Calculated properties

MEAM (force field) predicts that Mn4Fe3Ni in P4/mmm has a lowest optical phonon at the zone centre (negative if imaginary) of 103.2 cm⁻¹.

HSE06 hybrid DFT gives AlSc₂N₃ in #139 (+1.5% uniaxial strain along [001]) (remark: without LO-TO splitting) a top optical phonon of 726 cm-1.

AM05 predicts that In8P7As in F-43m (remark: doubtful: it includes the strain energy of another functional's geometry) has an energy of formation of -0.21 eV/atom.

vdW-DF-C09 predicts that Y2TaVO8 in I-4m2 (remark: doubtful: it includes the strain energy of another functional's geometry) has an energy of formation of -3.34 eV/atom.

DFT (PBEsol) gives Sn₂GeSi in #5 (+1.2% uniaxial strain along [100]) a lowest optical phonon at the zone centre (negative if imaginary) of 50.67 cm⁻¹.

PET-OMat-S (machine-learned potential) predicts that Ca₃SrN₄H₂ in #1 has a volume of 15.8 Å³/atom.

PET-OMat-S (machine-learned potential) predicts that Ga₂InY₃La₃Ge₃ in #5 (+1.5% biaxial strain in the (001) plane) has a lowest optical phonon at the zone centre (negative if imaginary) of 64.98 cm⁻¹.

r2SCAN+D3(BJ) predicts that BiSb₃S₄Te₂ in #8 (+2% uniaxial strain along [010], other dimensions held) has a lowest optical phonon at the zone centre (negative if imaginary) of -47.09 cm⁻¹.

DFT (PBEsol) predicts that BeCd3Se4 in I-42m has a volume of 24.7 Å³/atom.

DFT (PBEsol) gives Nb2Mo4RhPt in Pmmm a lowest optical phonon at the zone centre (negative if imaginary) of 59.60 cm⁻¹.

DFT-LDA predicts that C15 Co₂Nb (+1% uniaxial strain along [111]) has a density of states within about 0.2 eV of the Fermi level of 1.533 states/eV per atom, an energy relative to the unstrained cell of 1.395 meV/atom and a uniaxial stress, positive in tension of 3.700 GPa.

When unstrained BeS (F-43m) is measured, the band gap is 5.5 eV. rev-vdW-DF2 predicts that BeS in P4/nmm (on the lattice of BeSe) has a calculated band gap of 3.50 eV.

BEEF-vdW gives Al₄PtRh₃ in #47 (at 6 GPa) a volume of 13.5 Å³/atom.

r2SCAN+rVV10 gives Ta₂MgO₅ in #63 (remark: doubtful: it includes the strain energy of another functional's geometry) an energy of formation of -2.67 eV/atom.

r2SCAN meta-GGA predicts that Al₃GaAsSb₃ in #160 (+3% uniaxial strain along [1-100], other dimensions held) has a mean distance to the nearest neighbour of 2.606 Å, a shortest distance from Ga to its first shell of neighbours of 2.655 Å and a longest distance from Ga to its first shell of neighbours of 2.679 Å.

PBEsol+D3(BJ) gives ZnMgO₂ in #123 (-0.5% uniaxial strain along [110]) an energy relative to the unstrained cell of 0.238 meV/atom and a uniaxial stress, positive in tension of -1.692 GPa.

DFT (PBEsol) predicts that Ga₂ZnPdSr in #119 has a volume of 19.7 Å³/atom.

r2SCAN meta-GGA gives GaAl6P2As5 in R3m (remark: without LO-TO splitting) a top optical phonon of 450 cm-1.

r2SCAN meta-GGA gives Ta₂SrSO₅ in #8 a mean electronic relative permittivity of 4.282 and a long-wavelength refractive index (mean over directions) of 2.069.

DFT (PBEsol) gives GaInN₂ in #160 (at 16 GPa) a volume of 12.3 Å³/atom.

As measured, unstrained C (R-3m) has a volume of 8.74 Å³/atom (diffraction). rVV10 gives rhombohedral graphite (carbon) in #166 (-1% uniaxial strain along [11-20]) a volume of 8.8 Å³/atom.

HSE06+D3 gives Cu2TeI6 in R-3 (remark: without LO-TO splitting) a top optical phonon of 172 cm-1.

r2SCAN+D3(BJ) gives Hg₂CdMg₃Se₂Te₄ in #1 an energy of mixing from Cd2HgSeTe2 and Mg2HgSeTe2 in the Cm structure of -3.235 meV/atom.

SevenNet-0+D3(BJ) (machine-learned potential) predicts that AuRbF₆ in #148 has a shear modulus (Hill average) of 6.99 GPa, a Young's modulus (Hill average) of 18.53 GPa, an elastic constant C11 of 32.16 GPa, an elastic constant C12 of 15.94 GPa, an elastic constant C13 of 8.07 GPa and an elastic constant C33 of 31.66 GPa.